Calculations on Cs2GeCl6 (Fm-3m, no. 225) with r2SCAN yield a V/N of 30.5 A^3/atom. Experiment gives it a volume of 29.56 Å³/atom (diffraction).
Calculations on ordered Hg0.5Zn0.5S (Cm, no. 8) (+1.6% (001) biaxial strain) with PBE yield a V/N of 23.7 A^3/atom.
Calculations on Ta (Fm-3m, no. 225) with PBE yield a V/N of 18.8 A^3/atom. Experimentally, Ta (P-421m) has a volume of 18.41 Å³/atom (diffraction).
With PBEsol, we obtain for GaAlO3 (Cm) (+1.5% biaxial strain in the (100) plane) a V/N of 10.1 A^3/atom.